r2SCAN meta-GGA predicts that BeZnTe$_{2}$ (beryllium zinc telluride) (space group Cm, #8) has an ε(0) of 9.
DFT (PBEsol) gives HfSiGe$_{2}$O$_{8}$ (space group Pmmm, #47) a theoretical direct gap E$_{g}$,dir of 1.500 eV.
As measured, SrIn2O4 (tunnel structure, Pnma) has a band gap of 3.6 eV. HSE06 hybrid DFT predicts that SrIn2O4 (space group Ama2) has a theoretical band gap of 2.8 eV.
optB88-vdW gives Sc$_{4}$GaB$_{3}$O$_{12}$ (space group P$\bar{1}$, #2) a theoretical direct gap E$_{g}$,dir of 3.563 eV.
HSE06+BSE predicts that AgSnGaF$_{6}$ (silver tin gallium fluoride) (space group P312, #149) has a binding energy of the first direct exciton of 1.700 eV and an index of refraction at 589 nm (excitons included) of 1.794.
In experiments on Ag3AsO4 (P-43n), the formation enthalpy is -634 kJ/mol (powder, 298 K, tabulated standard enthalpy). MACE-MPA-0 (machine-learned potential) predicts that Ag3AsO4 (space group P-43n) has an enthalpy of formation of -0.8 eV atom⁻¹.
r2SCAN meta-GGA gives Al$_{5}$N$_{2}$P$_{2}$As (space group Imm2, #44) a softest optical mode frequency at q = 0 (negative if unstable) of 96.14 1/cm, an average ε$_{∞}$ of 7.104 and an orientationally averaged refractive index in the long-wavelength limit of 2.665.
DFT (PBEsol) predicts that ScZnAlO$_{4}$ (scandium zinc aluminum oxide) (space group R3m, #160) has an average electron effective mass of 0.40 m₀.
WC predicts that Ba$_{2}$Zn$_{2}$O$_{2}$SeTe (space group P3m1, #156) (remark: doubtful: it includes the strain energy of another functional's geometry) has an enthalpy of formation of -1.7 eV atom⁻¹.
r²SCAN+D3(BJ) predicts that HfTaNbC3 (space group Imm2) (-1.5% uniaxial strain along [100]) has an electronic density of states near the Fermi level (within about 0.2 eV) of 0.285 states/eV per atom.
DFT (PBEsol) predicts that TaV3S4Se4 (space group P3m1) has a net magnetization of 0.2 μB/atom.
HSEsol predicts that Sn$_{2}$AsI (space group R$\bar{3}$m, #166) (in the Pb$_{2}$AsI lattice) has a theoretical band gap of 0.0 eV.
vdW-DF2 predicts that ordered In$_{0.25}$Ga$_{0.5}$Al$_{0.25}$P (space group Pm, #6) has an enthalpy of formation of -0.5 eV atom⁻¹.
PET-OMat-S (machine-learned potential) gives ordered Ba$_{0.25}$Sr$_{0.5}$Ca$_{0.25}$Se$_{0.25}$S$_{0.75}$ (space group Pm, #6) an isotropic shear modulus μ (Hill approximation) of 28.95 GPa, a Hill-averaged Young's modulus of 71.70 GPa, a maximum zone-centre vibrational frequency of the computational cell of 237.7 1/cm, a ΔE$_{mix}$ vs. P2/m BaSr$_{2}$CaSe$_{4}$ and P2/m BaSr$_{2}$CaS$_{4}$ of 11.38 meV per atom, a polycrystalline Poisson's ratio ν (Hill average) of 0.238 and a longitudinal acoustic velocity (polycrystalline average) of 4.737 km s⁻¹.
DFT (PBEsol) predicts that layered LiNbO$_{2}$ (-3% [11$\bar{2}$0] uniaxial strain) has an ε(0) of 15.
r2SCAN meta-GGA predicts that Ta$_{3}$W intermetallic (space group Pm$\bar{3}$n, #223) has a cell volume per atom of 18 Å3/atom.